Compound  Symmetry  Case  Functional  Remark  Result  expt.
Mo-Cr compound MoCr₈  -  slab cut parallel to the (101) plane, about 8 Å thick ({310} on the underlying cubic axes)  DFT (PBEsol)  -  density of states within about 0.2 eV of the Fermi level 1.073 states/eV per atom  -
Fe-Sn compound Fe₃Sn  P6₃/mmc  -  DFT (PBEsol)  -  density of states within about 0.4 eV of the Fermi level 0.768 states/eV per atom; spin polarisation near the Fermi level -25.58 %; largest spin moment on one atom 2.212 μB  ordered moment = 2.2 μB (for Fe, saturation magnetisation)
Mg-Y-Sc compound Mg₃Y₂Sc  P4/mmm  (1 1 0) facet, 7.8 Å film  hybrid DFT (HSE06)  -  work function 3.71 eV  -
RbLiBr₂ (rubidium lithium bromide)  Immm  (1 0 0) facet, 6.4 Å film  hybrid DFT (HSE06)  -  calculated smallest direct gap 4.749 eV  -
Sr-Au-Bi compound Sr₄Au₃Bi  I4/mmm  substitutional Pd on the Au site (site 1 of 2), 1 in 15  r²SCAN+rVV10  -  density of states within about 0.4 eV of the Fermi level 0.449 states/eV per atom  -
LaCoZn  P-62m  -  DFT (PBEsol)  -  bulk modulus 83 GPa  -
Ag3AsS4  Pmn21  -  DFT (PBEsol)  -  volume 21.7 Å³ per atom  volume = 22.33 Å³/atom (diffraction)
MgAgAs-type PtTiGe  -  substitutional Na on the Pt site, 1 in 8  DFT-LDA  -  calculated widest gap near the Fermi level 0.672 eV; calculated gap between filled and empty levels 0.000 eV  -
hexagonal zirconium(II) oxide  -  substitutional Zn on the Zr site (6-fold site), 1 in 18  DFT (PBEsol)  -  substitution energy 3.80 eV  -
HfCu₂SeS₂  P2₁/m  -  DFT (r2SCAN)  -  volume 20.2 Å³ per atom  -
V₆SiC₃  P2₁/m  -  OFR2  -  density of states within about 0.4 eV of the Fermi level 0.610 states/eV per atom  -
Cd₃Mg₂S₃Te₂  Cm  substitutional As on the S site (site 2 of 3), 1 in 9  TM  doubtful: it includes the strain energy of another functional's geometry  substitution energy 1.99 eV  -
NbSn3S7Se  P3m1  Bi substituting for Sn (site 3 of 3), 1 in 9  r²SCAN+D3(BJ)  -  substitution energy 1.50 eV  -
Mg-Ir-Pd compound Mg₅IrPd₄  P4/mmm  substitutional Cu on the Ir site, 1 in 4  DFT (r2SCAN)  -  substitution energy 0.37 eV  -
CaAuAs (calcium gold arsenide)  P31m  substitutional Ge on the As site (next to 3 Au and 6 Ca), 1 in 9  hybrid DFT (HSE06)  -  calculated gap between filled and empty levels 0.000 eV  -
NiTl₂PbO₆ (nickel thallium lead oxide)  C2  neutral Tl vacancy defect, 30-atom cell  SOGGA11  -  density of states within about 0.4 eV of the Fermi level 0.443 states/eV per atom; spin polarisation near the Fermi level -64.99 %; net spin moment of the cell 3 μB; largest spin moment on one atom 0.684 μB  -
(1 0 0) Y₄SiAs₂Se surface  I4̄m2  11.5 Å film  SOGGA  -  density of states within about 0.2 eV of the Fermi level 0.193 states/eV per atom  -
GaIn₃Se₂S₂  P3m1  neutral In vacancy defect (site 5 of 6), 48-atom cell  MS0  doubtful  net spin moment of the cell 1.011 μB  -
CaIrAl₄Si₂ (calcium iridium aluminum silicide)  P4/mmm  substitutional Sr on the Ca site, 1 in 4  DFT (r2SCAN)  -  lattice constant a 4.160 Å; lattice constant c 8.360 Å; mean distance from the doped site to its 16 nearest neighbours 3.337 Å; change in volume per atom 0.736 %  -
Si₇C  Pm  substitutional P on the Si site (site 5 of 7), 3.57% P  DFT (r2SCAN)  -  density of states within about 0.4 eV of the Fermi level 0.134 states/eV per atom  -
Mg-Pt-Ag compound Mg₄Pt₂Ag  R3̄m  (0001) facet, 14.2 Å film  r²SCAN+SOC  -  density of states within about 0.2 eV of the Fermi level 0.347 states/eV per atom  -
AlIn₃AsSb₃  P3m1  substitutional Zn on the Al site, 1 in 4  hybrid DFT (HSE06)  -  density of states within about 0.4 eV of the Fermi level 0.140 states/eV per atom  -
Ni-Ag-Cu-Al compound NiAgCu₄Al₂  R3m  (112̄0) facet, 4.1 Å film  DFT (r2SCAN)  doubtful  density of states within about 0.2 eV of the Fermi level 0.354 states/eV per atom  -
LaAuZn2  Cmcm  (001) surface, 6.8 Å film  DFT (r2SCAN)  -  surface energy 1.05 J/m²  -
Zr₂PdSi₂ (zirconium palladium silicide)  Immm  (1 0 0) facet, 3.8 Å film  hybrid DFT (HSE06)  doubtful: it includes the strain energy of another functional's geometry  surface energy 2.20 J/m²  -
FeCo2Pt3Ni2  P4mm  -  EAM (force field)  doubtful: it relaxed to a cell whose proportions differ from the given one's by over 8%  bulk modulus 215 GPa  -
Sn₂GeS₂Se₄  C2/m  -  SCAN+rVV10  doubtful: it includes the strain energy of another functional's geometry  formation energy -0.32 eV per atom  -
KTl2AgH4  Imm2  -  PET-MAD-S 1.6 (machine-learned potential)  -  volume 18.4 Å³ per atom  -
TeO2  Ima2  S substituting for O (site 2 of 3), 1 in 32  DFT (PBEsol)  -  lattice constant a 6.884 Å; lattice constant b 13.21 Å; lattice constant c 4.537 Å; mean distance from the doped site to its 2 nearest neighbours 2.468 Å; change in volume per atom 5.074 %  -
Rh₂SrB₂N  I4/mmm  neutral N vacancy defect, 30-atom cell, from the pure elements  TM  doubtful: it includes the strain energy of another functional's geometry  formation energy 1.79 eV  -
SrAg8Ga4  P-1  Cu substituting for Ag (10-fold site), 1 in 16  MACE-MPA-0 (machine-learned potential)  -  substitution energy 0.15 eV  -
GaAl3As2Sb2  P3m1  (11-20) surface, 6.3 Å film  DFT (PBEsol)  -  electron affinity 4.59 eV  -